Calculated properties

LiAgSn2Te3 (R3m, rhombohedral); DFT-HSE06; computed smallest valence-to-conduction band separation at the same k-point 0.84 eV
alpha-SnS (Pnma, orthorhombic); DFT-r2SCAN; highest hole effective mass in any crystal direction 2.38 m0; splitting between the top two valence bands at the VBM 0.33 eV; minimum energy separation to the next conduction band for states near the CBM 0.64 eV; minimum splitting between the top two valence bands near the VBM 0.00 eV; r2SCAN mean in-plane electron effective mass m_e* 0.19 m0 [expt.: hole mass = 0.95 m_e (orthorhombic, density-of-states)]
β-BBO (BaB2O4); DFT-HSE06; formation enthalpy -2.80 eV per atom
CsTa(PO4)2 (C2/m, monoclinic); DFT-r2SCAN; density ρ 4.12 g/cc; energy above the lowest-energy combination of other phases -26 meV/atom; crystal binding energy relative to isolated atoms 5.87 eV per atom
LiIrAl2 (Fm-3m, cubic); DFT-r2SCAN; r2SCAN electron-phonon resistivity at 300 K in the lowest-resistivity direction 9.90 μΩ cm; resistivity ratio of the least conductive to the most conductive direction at the r2SCAN level 1; phonon contribution to the resistivity at 77 K (Ziman formula, r2SCAN meta-GGA) 1.45 μΩ cm; phonon-limited temperature coefficient of resistivity α (r2SCAN, 300 K) 0.38 % per K; Drude relaxation time at 300 K (r2SCAN) 9.4 fs; ħω_p (r²SCAN) 7.25 eV
CrSeBr (P4_2/mmc, tetragonal); DFT-r2SCAN (remark: the magnetic order is undecided); magnetic moment 1.00 μ_B/atom
RhPt2Bi3 (P3m1); r²SCAN+D4; formation enthalpy -0.04 eV per atom
KIn3Ga2O8 (R-3m, rhombohedral), temperature: 300; Boltzmann equation in PET-MAD, on a structure that the potential relaxed and DFT didn't; κ_C/(κ_P + κ_C) at 300 K (phonon BTE, ML potential) 4 %; fractional four-phonon scattering rate Γ_4/Γ_tot of heat-carrying phonons at 300 K from the Boltzmann transport equation (BTE) using an ML interatomic potential 4 %; phonon mean free path at which the normalized cumulative κ_L reaches 0.5 (BTE with an MLFF, T = 300 K) 22.2 nm
MgSnO3 (R3c, rhombohedral); DFT-HSE06; computed band gap 4.20 eV [expt.: MgSnO3 (phase not stated): optical gap = 3.38 eV (film, direct allowed, spray-deposited from 1:1 Mg:Sn solution, annealed at 500 C, Tauc plot)]
CaV2O6 (C2/m, monoclinic); r²SCAN+rVV10; low-frequency dielectric constant 11.7 [expt.: static permittivity = 10.2 (powder, microwave dielectric measurement)]
MgAl2Ge3 (I41/amd); DFT-r2SCAN; computed band gap 0.00 eV
LiBa2GaO4 (Cmc2_1, orthorhombic); DFT-r2SCAN; mean atomic volume 15.5 A^3/atom
Y2IrGe2 (C2/m, monoclinic); r²SCAN+rVV10; free-carrier plasma frequency along the direction where it is highest 3.58 eV; difference between the maximum and minimum plasma frequencies 1.20 eV
PbZrO3 (R3c, rhombohedral); HSE06 with spin-orbit coupling; Rashba parameter at the valence band maximum (HSE06) 0.29 eV Å; overall proportion of CBM spin polarization along one axis from HSE06 57 %; offset of the smallest direct gap above the band gap from the HSE06 hybrid functional with spin-orbit interaction 0.00 eV; overall single-axis fraction of the VBM spin texture (HSE06) 49 %; ΔE_valley (VBM, HSE06) 0.000 meV
Sr4Bi2O (I4mm, tetragonal); r²SCAN+rVV10; low-frequency dielectric constant 21.1
TiW2B4 (Immm, orthorhombic), wavelength: 633, thickness: 10; PBEsol, from the optical spectrum; Drude plasma frequency 5.92 eV
Fe2SeS2 (Imm2, orthorhombic); r²SCAN+rVV10; computed smallest valence-to-conduction band separation at the same k-point 0.86 eV
Li2O2 (Pmmn); DFT-r2SCAN; mean atomic volume 8.1 A^3/atom [expt.: Li2O2 (P63/mmc): volume = 8.37 Å³/atom (diffraction)]
Rb2AgBr3 (Pnma, orthorhombic); r²SCAN+rVV10; ⟨m*⟩(heavier carrier)/⟨m*⟩(lighter carrier) 22.16
K2ZnSnSe4 (I-4, tetragonal); r²SCAN+rVV10; mean atomic volume 29.7 A^3/atom
Na2Ca(CO3)2 (P1, triclinic); DFT-PBEsol; high-frequency dielectric constant ε_∞ 2.54; wavenumber of the lowest optical phonon at the Γ point 65 cm^-1; wavenumber of the highest vibrational mode at the Brillouin zone center with TO–LO splitting 1566 cm^-1; Pekar factor 1/ε_∞ − 1/ε_0 0.282
BeP2O4F4 (C2); DFT-HSE06; computed band gap 8.32 eV
CuCl (I4/m, tetragonal); DFT-HSE06; computed band gap 3.67 eV [expt.: CuCl (sphalerite, F-43m): band gap = 3.4 eV (4.2 K, direct)]
BiTaSe2 (P-6m2, hexagonal); r²SCAN+rVV10; width of the hyperbolic energy window 0.46 eV; C* 13; lightness index L* 65; redness (a*) 7; yellowness (b*) -10; plasma energy (minimum over polarisation directions) 1.79 eV
Ga3AlSb4 (I-42m); r²SCAN+rVV10 with independent particles and HSE06's gap, at long wavelengths; static birefringence Δn (IPA) 0.001; zero-frequency IPA refractive index n(0) 3.54
Bi4Ti2SnO12 (R3, rhombohedral); DFT-r2SCAN; formation enthalpy -1.99 eV per atom
Au2InGa2 (P6_3/mmc, hexagonal); DFT-r2SCAN; density ρ 10.68 g/cc; energy above the lowest-energy combination of other phases -18 meV/atom; crystal binding energy relative to isolated atoms 3.25 eV per atom; density of states at the Fermi energy 0.32 per eV per atom
TlLaO2 (R3m); DFT-r2SCAN; computed smallest valence-to-conduction band separation at the same k-point 2.43 eV
KLiZrF6 (F-43m, cubic); DFT-r2SCAN; density ρ 3.12 g/cc; energy above the lowest-energy combination of other phases 48 meV/atom; crystal binding energy relative to isolated atoms 5.14 eV per atom
Li4Sc2Si2O9 (P1, triclinic), wavelength: 1064; crystal optics for second-harmonic generation (r²SCAN's bands, shifted to HSE06's gap); walk-off angle along the optimal phase-matching direction at 1064 nm 1.4 deg; double refraction for 1064 nm light 0.051; minimum phase-matchable second-harmonic wavelength λ_SH 311 nm
LiVN2 (R-3m, rhombohedral); DFT-HSE06; computed band gap 0.27 eV
SrCa2N2 (P-3m1, trigonal); DFT-r2SCAN; mean atomic volume 18.5 A^3/atom